First-principles data

Li4GeSe4 in P-43m by HSEsol => theoretical band gap 1.20 eV
VCaO2 in Fd-3m by a test of r²SCAN's magnetic order (no splitting calculated) => mean altermagnetic splitting in HSE06 0.000 eV
akimotoite (MgSiO3) in R-3 by r²SCAN0 => energy of formation -3.02 eV/atom; vs lab value: formation enthalpy = -1486.6 kJ/mol (ilmenite, 298.15 K)
Na3ScO2(N3)2 in R-3m by r²SCAN => density 2.59 g/cm³, energy above competing phases 40 meV/atom, cohesive energy 4.56 eV/atom
VZnLiO4 in Imma by HSE06 => theoretical band gap 4.26 eV
Sn2AsSe in P4/mmm by GGA-PBE => energy of formation -0.21 eV/atom
VTi2NaO6 in C2/m, element: Na by r²SCAN+U => mean binding energy of the Na 2.51 eV per atom, mean voltage for removing all the Na 2.51 V, swelling with the Na, against the emptied crystal 3.8 %, energy above rivals with all the Na removed 56 meV per atom, largest strain on taking out all its Na 2.1 %
MnSrAsF in P4/nmm, transition: Néel by r²SCAN+rVV10 fit to orders => Curie-Weiss temperature by the fit to orders -2563 K, magnon bandwidth by the fit to orders 168 meV, magnon speed by the fit to orders 30.9 km/s
CoB2O4 in Pc by r²SCAN+U => density 4.06 g/cm³, energy above competing phases 57 meV/atom
MnNaB2O5 in C2/c, ion: Na, by: vacancy, directions: 1 by a learned potential (on structures that it relaxed and DFT didn't) => migration barrier for Na by vacancies along the easiest path, by a learned potential 1.41 eV
Fe2Ca3O5 in C2 by r²SCAN+U => density 4.20 g/cm³, energy above competing phases 49 meV/atom
Ni8Te3 in P-3m1 by r²SCAN+rVV10 (remark: the magnetic order is undecided) => net moment 0.04 μB/atom
VSbO3 in Pnma by r²SCAN+U => volume 11.8 Å³/atom
WCrIn2O6 in R-3 by r²SCAN => volume 11.9 Å³/atom
Eu3CaSi2O8 in P-3m1 by r²SCAN+U, with Eu²⁺ and U = 5 eV => band gap with the 4f electrons by r2SCAN+U 2.95 eV
BiTlSBr2 in P21/m by rev-vdW-DF2 => net moment 0.00 μB/atom
Al3CuNi in P21/m by r²SCAN => energy of formation -0.45 eV/atom
ZrNa2SiO5 in P4/nmm by r²SCAN => volume 12.6 Å³/atom; vs lab value: ZrNa2SiO5 (P21/c): volume = 12.52 Å³/atom (diffraction)
Ta4Cu3O12 in Immm by the learned potential PET-MAD, at its own relaxed structure and not DFT's => volume in a learned potential, at its own relaxed structure 11.42 Å³ per atom, formation energy in a learned potential, at its own relaxed structures -2.344 eV per atom, energy above rivals in a learned potential, at its own relaxed structures 88 meV per atom
Nb3Zr in P4/nmm by r²SCAN => net moment 0.00 μB/atom
MnHfP in Pnma by r²SCAN => bulk modulus 177 GPa
Fe4YB12 in Immm, nonmagnetic calculation by r²SCAN => density 4.24 g/cm³, cohesive energy 5.30 eV/atom, states at Fermi level 0.577 per eV per atom
Hg2MnF6 in I4/m by r²SCAN+U => volume 21.2 Å³/atom
CoRb2I4 in P21/m by r²SCAN+U+rVV10 => volume 42.1 Å³/atom; vs lab value: volume = 43.51 Å³/atom (diffraction)
V5Si3C in P63/mcm by r²SCAN => theoretical band gap 0.00 eV
Bi3Ti5 in P63/mcm by GGA-PBEsol => volume 19.9 Å³/atom
V5TlSe8 in Cm by r²SCAN, by a search for non-collinear orders => net moment with spins free to turn 10 μB per formula unit
PbRh2La2 in P4/mbm by r²SCAN => net moment 0.00 μB/atom
MnTiKH7 in C2/m by GGA-PBE => net moment 0.00 μB/atom
NaGdGeO4 in Pnma by r²SCAN+rVV10 => volume 14.1 Å³/atom
ThV2O6 in I4/mmm by r²SCAN+rVV10 => theoretical least direct gap 1.33 eV
Mn2AgBS4 in Pmn21 by r²SCAN => largest atomic moment 4.10 μB, magnetisation 0.00 T, lead of parallel spins over the best other order -109 meV per magnetic atom